Simulation summary

formula & space group & theory & atomic volume [Å³ per atom] & measured \\
\hline
In2Ge2O7 & Fd-3m & LDA & 10 & In2Ge2O7 (C2/m): volume = 12.73 Å³/atom (300 K, diffraction) \\
ordered Si$_{0.5}$Sn$_{0.5}$ & Pmma, no. 51 & OFR2 & 27 & - \\
Pb$_{4}$C$_{3}$Ge & I$\bar{4}$2m, no. 121 & BEEF-vdW & 23 & - \\
IrPt3Sn8 & Pm-3m & MACE-MPA-0 (machine-learned potential) & 23 & - \\